{"formula": "rhombohedral NaScBi2O6", "sg": "R3, no. 146", "xc": "DFT-LDA", "remark": "doubtful", "calculated widest gap in the density of states around EF [eV]": 1.737}
{"formula": "chalcopyrite CuInSe2", "sg": "I-42d", "case": "Bi substituting for In, 1 in 8", "xc": "r2SCAN+D3(BJ)", "calculated widest gap in the density of states around EF [eV]": 0.276, "calculated occupied-unoccupied gap [eV]": 0.276, "observed": "undoped CuInSe2 (I-42d): band gap 1.05 eV (optical absorption)"}
{"formula": "CoPtF6", "sg": "R-3", "xc": "HSE06 hybrid DFT", "calculated widest gap in the density of states around EF [eV]": 3.213, "calculated occupied-unoccupied gap [eV]": 3.213, "maximum spin magnetic moment on a single atom [μB]": 2.774}
{"formula": "K2BaCuN6O12", "sg": "Fmmm", "xc": "HISS", "calculated widest gap in the density of states around EF [eV]": 3.667, "calculated occupied-unoccupied gap [eV]": 3.667, "maximum spin magnetic moment on a single atom [μB]": 0.720}